NaGdRe₄O₁₆·4H₂O (P4̄n2, tetragonal) by r²SCAN+rVV10 -> volume 12.5 Å³/atom [measured: volume 13.13 Å³/atom (diffraction)]
NaZn₂InSe₄ (I4̄, tetragonal) by DFT-r2SCAN -> formation energy -0.88 eV/atom
sulvanite-type Cu3TaSe4 (P-43m) by DFT-r2SCAN -> shear modulus 24 GPa, Young's modulus 60 GPa
BiCdO₂F (P2₁/m, monoclinic) by DFT-r2SCAN -> volume 16.3 Å³/atom